Computed values

Q: What does PET-OMAD-S (machine-learned potential) give for tetragonal Ga$_{2}$GeIr$_{4}$PbSr$_{4}$ (I4mm)?
A: The minimum optical phonon frequency ω$_{min}$ at the Γ point (imaginary modes negative) is 43.87 cm⁻¹.

Q: What does r2SCAN meta-GGA give for orthorhombic Cs$_{3}$NbO$_{4}$ (Imm2) (+1.5% biaxial strain parallel to (001), zero out-of-plane strain) (remark: doubtful)?
A: The directional harmonic mean hole mass ⟨1/m$_{h}$*⟩⁻¹ is 5.162 m_0.

Task: estimate the r2SCAN0 result for orthorhombic BiSbSe$_{5}$Sn$_{2}$ (Cmc2$_{1}$).
Answer: theoretical smallest valence-to-conduction band gap at the same k-point 1.326 eV

Task: estimate the r2SCAN+rVV10 result for monoclinic S$_{4}$Se$_{2}$Sn$_{2}$Ta (C2/m).
Answer: D(E) averaged from about 0.2 eV below to about 0.2 eV above E$_{F}$ 0.196 states/eV per atom

Task: estimate the SevenNet-l3i5 (machine-learned potential) result for orthorhombic AgCNSe (Pnnm) (+2.4% biaxial strain parallel to (010), zero out-of-plane strain).
Answer: strain-induced change in total energy 1.936 meV atom⁻¹ and mean in-plane stress (negative in compression) 0.479 GPa

Q: What does r2SCAN meta-GGA give for monoclinic Au$_{3}$Co$_{3}$Sn$_{2}$ (Pm) (uniaxially strained by +1% along [010])?
A: The D(E) averaged from about 0.4 eV below to about 0.4 eV above E$_{F}$ is 0.560 states/eV per atom and the largest atomic spin magnetic moment is 1.704 μ_B.

Q: What does GGA-PBEsol give for SiGe (P-6m2) (+1.5% biaxial strain in the (10-10) plane, other dimensions held) (remark: doubtful: the gap is so narrow that the bands may be inverted)?
A: The m$_{e}$* is 0.33 m_0.

Task: estimate the GGA-PBEsol result for orthorhombic Au$_{4}$In$_{3}$Sb (Fmmm).
Answer: theoretical band-gap energy 0.00 eV

Task: estimate the MACE-MPA-0 (machine-learned potential) result for Mg3Au4Ga (P4/mmm).
Answer: bulk modulus B 76 GPa

Task: estimate the HSE06 hybrid DFT result for MgScAlTe4 (I-4) (+1% uniaxial strain along [110]).
Answer: theoretical smallest valence-to-conduction band gap at the same k-point 2.511 eV, strain-induced change in total energy 0.375 meV atom⁻¹ and uniaxial tensile stress (negative in compression) 0.351 GPa

Q: What does HSE06 hybrid DFT give for PdAgZnAl (F-43m) (on the lattice of PdAgZnIn)?
A: The bulk modulus B is 67 GPa.

Q: What does rigid-ion Morse (force field) give for cubic Ni$_{2}$O$_{4}$Si (Fd-3m)?
A: The mean atomic volume is 9.5 Å3/atom.
As measured, Ni2O4Si (Fd-3m) has a volume of 9.30 Å³/atom (296 K, diffraction).